First-principles data

Zn2TiO4 (zinc titanium oxide) in Fd-3m, on the lattice of Zn2HfO4 / HSE06 hybrid DFT / theoretical E_g^dir 4.856 eV [lab value: unstrained Zn2TiO4 (cubic inverse spinel, Fd-3m): optical gap 3.56 eV (direct Tauc plot, phase assigned within multiphase powder, diffuse reflectance Tauc plot)]
AlTlPAs in P-4m2 / DFT-LDA (remark: without LO-TO splitting) / top zone-centre optical mode 402 cm-1
intermetallic AgSn in I4_1/amd / r2SCAN meta-GGA / V/N 22 Å³ per atom
KBiHf2O6 (potassium bismuth hafnium oxide) in P4mm / HSE06 hybrid DFT (remark: doubtful) / hole effective mass (harmonic mean over directions) 0.796 m0
Ga7N3Sb4 in R3 / DFT-LDA (remark: doubtful: it includes the strain energy of another functional's geometry) / formation energy per atom -0.2 eV atom⁻¹
CuAl2-type FeGe2 / r2SCAN meta-GGA / net spin moment 0.6 μB/atom
LaNaO2 (lanthanum sodium oxide) in R-3m / OFR2 / V/N 20 Å³ per atom
CsBaF3 in R3c / GW (G0W0 from PBEsol) / theoretical E_g^dir 8.626 eV
alpha-Li2O, +4.5% uniaxial strain along [001] / rigid-ion Morse (force field) (remark: without LO-TO splitting) / top zone-centre optical mode 553 cm-1 [lab value: unstrained Li2O (antifluorite, Fm-3m): highest zone-centre phonon 520 cm⁻¹ (powder, Raman spectroscopy)]
ε1-Cu3Ge in Pmmn, -1.5% uniaxial strain along [001] / MACE-MPA-0 (machine-learned potential) (remark: without LO-TO splitting) / top zone-centre optical mode 209 cm-1
ordered Sn0.5Si0.5STe in P2_1 / r2SCAN+D3(BJ) (remark: doubtful) / hole effective mass (harmonic mean over directions) 1.758 m0
TiSnS4 in P-3m1, +2.25% biaxial strain in the (0001) plane / SOGGA11-X / theoretical E_g^dir 2.992 eV